* PbSiC2 [P63mc], (11-20) surface, 3.4 Å film: PBE mean nearest-neighbor separation 1.876 Å, distance between the top and bottom atomic planes of the slab 1.664 Å, smallest interatomic separation 1.765 Å
* O3 Pb2 Sn1 [P21/m], 2D sheet, 1 layer: LDA formation energy -1.29 eV per atom
* hexagonal NiSe [P63/mmc], (10-10) surface, 9.4 Å film: PBE electronic DOS in a window of about ±0.2 eV centered on the Fermi energy 0.607 states/eV per atom
* titanium(III) oxybromide, substitutional platinum impurity at the titanium site (PtTi) in a sheet, 12.5% Pt: r²SCAN (remark: doubtful) workfunction 5.01 eV
* Hg1 Te2 Zn1 [R3m], (11-20) surface plane, 11.3 Å film: r2SCAN+rVV10 (remark: doubtful: it includes the strain energy of another functional's geometry) γ_surf 0.30 J m-2
* Nb1 P2 Ta1 [Pc]: PET-MAD-S 1.6 (machine-learned potential) Hill shear modulus 99.36 GPa, E_Hill 249.6 GPa, ω_max(Γ) of the simulation cell 378.1 cm-1, enthalpy of mixing ΔH_mix from the I41md end members NbP and TaP -1.163 meV/atom, Poisson's ratio (Voigt–Reuss–Hill average) 0.256, longitudinal wave velocity of the polycrystalline aggregate 5.870 km/s
* gallium monophosphide, (110) surface plane, 3.8 Å film: CHGNet 0.3.0+D3(BJ) (machine-learned potential) γ_surf 0.67 J m-2; vs lab value: surface energy 0.94 J/m² ((110) face, fracture energy, fracture experiments)
* nisbite (nickel diantimonide), (010) surface plane, 12.8 Å film: PBE theoretical energy band gap 0.00 eV
* monoclinic zirconium(IV) oxide: PBE a 5.176 Å, cell length b 5.228 Å, lattice parameter c 5.364 Å, D_calc 5.721 g/cm³, mean nearest-neighbor separation 2.088 Å, angle between the a and c axes of the conventional cell 99.68 degrees; vs lab value: a = 5.151, b = 5.212, c = 5.317 Å (high-resolution neutron powder diffraction, on the paper's own axes), density 5.68 g/cm³ (α)
* Sb2 Se1 Te2 [R3m], 2D sheet, 1 layer: PBE+D3 (remark: doubtful) ionization energy 5.42 eV
* ilmenite sodium metaantimonate [R-3], (11-20) surface plane, 8.0 Å film: LDA ionization energy 7.01 eV
* Zn3TeO2 [Cmc21]: MACE-MPA-0 (machine-learned potential) Hill shear modulus 27.16 GPa, E_Hill 73.43 GPa, ω_max(Γ) of the simulation cell 417.8 cm-1, Poisson's ratio (Voigt–Reuss–Hill average) 0.352, longitudinal wave velocity of the polycrystalline aggregate 4.439 km/s, aggregate shear-wave velocity VS 2.123 km/s
* Cd2 O7 Zn5 [R3m]: LDA (remark: doubtful: it includes the strain energy of another functional's geometry) formation energy -1.61 eV per atom
* Pb4 S1 Se2 Te1, 2D sheet: HSE06@PBE (remark: doubtful) ionization energy 4.76 eV
* N8 Sc7 Y1 [P2/m], substitutional oxygen impurity at the nitrogen site (ON) (site 2 of 4), 1 in 16: PBEsol a 5.537 Å, cell length b 3.193 Å, lattice parameter c 10.61 Å, average bond length at the dopant site (6 nearest neighbors) 2.280 Å, per-atom volume change ΔV/V0 -0.296 %
* Mo1 S2 Se2 W1 [P3m1], substitutional arsenic impurity at the sulfur site (AsS) (site 1 of 4), 1 in 12: PBE+D3(BJ) (remark: doubtful) total spin moment ms of the cell 0.092 μB, max. atomic spin moment ms 0.016 μB
* SnGeSSe3 [Cm], sheet, 2 layers: PBE+D3(BJ) direction-averaged hole mass mh (harmonic mean) 0.323 m0
* lithium metaniobate [C2/m]: PBE (remark: doubtful: it includes the strain energy of another functional's geometry) formation energy -2.49 eV per atom; vs lab value: LiNbO3 (R3c): formation enthalpy -1338 kJ/mol
* molybdenum mononitride [P63/mmc]: PET-MAD-S 1.6 (machine-learned potential) mean atomic volume 10.0 A^3/atom; vs lab value: MoN (P63mc): volume 10.01 Å³/atom (diffraction)
* Ga1 Ge2 Si1 [P1], neutral germanium interstitial (Ge(i)), 32-atom cell: PBE+D3(BJ) electronic DOS in a window of about ±0.4 eV centered on the Fermi energy 0.361 states/eV per atom
* As2 Ga1 In1 [Cm]: PET-MAD-S 1.6 (machine-learned potential) mean atomic volume 25.7 A^3/atom
* In3 N1 P2 [P3m1], (11-20) surface plane, 7.9 Å film: PET-OMAD-S (machine-learned potential) γ_surf 0.55 J m-2
* L21 Ni2MnSi, neutral vacancy on the silicon sublattice (VSi), 32-atom cell: PBEsol (remark: doubtful) total spin moment ms of the cell 30.79 μB
* sodium octafluoroprotactinate [I4/mmm], substitutional oxygen impurity at the fluorine site (OF), 12.5% O: HSE06 (remark: doubtful) theoretical maximum gap around the Fermi energy 3.155 eV